| Crystal | Symmetry | Case | Functional | Remark | Highest zone-center phonon [cm-1] | experiment |
|---|---|---|---|---|---|---|
| rhombohedral Co2Ni2RuSi10 | No. 160 | - | PET-OMat-S (machine-learned potential) | without LO-TO splitting | 386 | - |
| tetragonal AlInNSb | No. 115 | - | r²SCAN | without LO-TO splitting | 569 | - |
| rhombohedral ordered In0.5Al0.5P0.5Sb0.375As0.125 | No. 160 | (0001) plane strained biaxially by +1%, remaining dimensions unchanged | PET-MAD-S 1.6 (machine-learned potential) | without LO-TO splitting | 407 | - |
| trigonal CGe4Sn | No. 156 | - | GGA-PBE | without LO-TO splitting | 588 | - |
| monoclinic ordered Sn0.25Ge0.75Se | No. 6 | - | SevenNet-l3i5 (machine-learned potential) | without LO-TO splitting | 164 | - |
| tetragonal CoGa5Y | No. 123 | at p = 6 GPa | PET-MAD-S 1.6 (machine-learned potential) | without LO-TO splitting | 282 | - |
| tetragonal NbP | No. 109 | (100) plane strained biaxially by -4.5%, remaining dimensions unchanged | PET-MAD-S 1.6+D3(BJ) (machine-learned potential) | without LO-TO splitting | 448 | unstrained NbP (I41md): highest zone-centre phonon 391 cm⁻¹ (single crystal, Raman at room temperature) |
| ScP | P63/mmc | - | MACE-MPA-0 (machine-learned potential) | without LO-TO splitting | 358 | - |
| WC-type MoN | - | (0001) plane strained biaxially by +3%, remaining dimensions unchanged | GGA-PBE | without LO-TO splitting | 430 | - |
| anti-K2NiF4-type Ca4OSb2 | - | -1% (001) biaxial strain | PBE+D4 | without LO-TO splitting | 359 | - |
| cubic F2Sr | No. 225 | - | rev-vdW-DF2 | doubtful; without LO-TO splitting | 309 | highest zone-centre phonon 383 cm⁻¹ (fluorite, 300 K) |
| C | - | free-standing 2D crystal, uniaxially strained in-plane by -2%, normal to a shortest lattice vector | GFN1-xTB (tight binding) | without LO-TO splitting | 1558 | - |
| wurtzite Si0.5Ge0.5 | - | - | PW91 | without LO-TO splitting | 397 | Si0.5Ge0.5 (diamond-type random alloy, Fd-3m): highest zone-centre phonon 490 cm⁻¹ (film, 300 K, Raman scattering) |
| SnBiSbS4 | I-4m2 | - | PET-OMAD-S+D3(BJ) (machine-learned potential) | without LO-TO splitting | 246 | - |
| B2 CoTi | No. 221 | - | GGA-PBE | doubtful; without LO-TO splitting | 216 | - |
| hawleyite (CdS) | - | (110) plane strained biaxially by -1.5%, remaining dimensions unchanged | GGA-PBEsol | without LO-TO splitting | 249 | CdS (F-43m): highest zone-centre phonon 246 cm⁻¹ (film, 4.1 nm, 100 K, in situ resonant Raman) |